DFT results

[r2SCAN] CdCoF₆K₂ (C2): net magnetization = 0.30 μB per atom
[PBEsol] tetragonal perovskite O₃RuSr (I4/mcm), ε = +1.5% along [100], all other strain components zero: DOS within ~0.2 eV of EF = 0.539 states/eV per atom, spin polarization P close to the Fermi level = -21.30 %, largest on-site spin moment = 0.876 μ_B, strain energy = 2.077 meV atom⁻¹, uniaxial stress σ (positive in tension) = 3.968 GPa [measured: unstrained O3RuSr (perovskite, Pnma): ordered moment 1.4 μB (for Ru, neutron diffraction)]
[PBEsol] Nb₃O₈Ti (P2/m), uniaxial strain ∥ [001]: -0.75%: volume = 11.3 Å3/atom
[r2SCAN] chalcopyrite AgInTe₂: lowest optical phonon frequency at Γ (imaginary shown as negative) = 29.43 cm-1
[r2SCAN] BGeIn (P6₃/mmc): density = 5.782 g cm⁻³, average distance from each atom to its closest neighbor = 2.469 Å, lattice parameter a = 3.519 Å, lattice parameter c = 10.62 Å, average distance from the Ge site to its 3 nearest neighbors = 2.031 Å
[SevenNet-l3i5 (machine-learned potential)] MoN₂Zr (P3̄m1), P3̄m1 ordering, 62% unlike pairs: energy measured from that of the P3̄m1 ordering with an unlike-pair fraction of 25% = -21.03 meV atom⁻¹
[r2SCAN+rVV10] PbSe₂Zn (P6̄m2): volume = 30.7 Å3/atom
[rev-vdW-DF2] B20 MnSi: volume = 11.4 Å3/atom [measured: volume 11.82 Å³/atom (diffraction)]